DFT results

ordered Rb$_{0.5}$Cs$_{0.5}$YSe$_2$ (P$\bar{6}$m2) by DFT-r2SCAN -> D$_{calc}$ 4.677 g/cm³, average nearest-neighbor distance 3.050 Å, unit-cell edge length a 4.231 Å, c 16.31 Å, ⟨d⟩ from the Y site to its 6 NNs 2.896 Å
Cs$_2$HfBr$_4$I$_2$ (I4/mmm) by DFT-PBEsol -> heat of formation -1.71 eV per atom
La$_2$NiZn (Amm2) by DFT-PBEsol -> transverse elastic wave velocity in the polycrystal 1.001 km/s, elastic-constant Debye temperature T$_D$ 117.2 K
AgAlS$_2$ (silver thioaluminate) (R$\bar{3}$m) by SCAN+rVV10 -> volume 19.2 Å³ per atom; vs lab value: AgAlS2 (P3m1): volume = 18.14 Å³/atom (diffraction)
MgCdHgTe$_3$ (Cm) by DFT-PBEsol -> directional harmonic mean hole mass ⟨1/m$_h$*⟩⁻¹ 0.172 mₑ, Voigt–Reuss–Hill shear modulus 13.03 GPa, E$_{Hill}$ 35.24 GPa, VRH Poisson's ratio 0.352, polycrystalline longitudinal sound velocity 3.121 km/s
LiS8 (P-1), at 3 GPa by rVV10 (remark: without LO-TO splitting) -> highest phonon wavenumber at q = 0 (without LO–TO splitting) 677 cm-1
Be$_4$CdS$_5$ (I$\bar{4}$m2) by PET-OMAD-S (machine-learned potential) -> volume 15.9 Å³ per atom
As (arsenic) (R$\bar{3}$m) by M06-HF -> calculated energy band gap 5.84 eV; vs lab value: As (grey amorphous): band gap = 1.2 eV (300 K)
Pt3ZrS5Te3 (P3m1) by rVV10 -> K$_0$ 46 GPa
PbGe$_2$Te$_3$ (Cm) by DFT-r2SCAN -> min. optical phonon freq. at Γ (imag. as negative) 46.69 cm-1
ScZr$_5$ (P$\bar{6}$2m) by DFT-r2SCAN -> min. optical phonon freq. at Γ (imag. as negative) 100.0 cm-1
TaAu (P4/nmm), -1.2% [100] uniaxial strain by DFT-PBEsol (remark: doubtful) -> strain energy 2.007 meV atom⁻¹
GaAl$_4$BAs$_6$ (Cm) by DFT-r2SCAN -> CBM effective mass 0.17 mₑ
Ti3Ag (P63/mmc) by DFT-PBEsol (remark: doubtful: the cell and its end members may not have kept one structure) -> alloy formation energy referenced to the P63/mmc phases of titanium and silver 82.29 meV atom⁻¹
Rb2AuBr (Fm-3m), on the lattice of Cs2AuBr by DFT-HSE06 -> calculated minimum vertical band gap 3.717 eV
Ti2SSe2Te (P3m1), on the lattice of Hf2SSe2Te by r2SCAN+D3(BJ) (remark: without LO-TO splitting) -> highest phonon wavenumber at q = 0 (without LO–TO splitting) 293 cm-1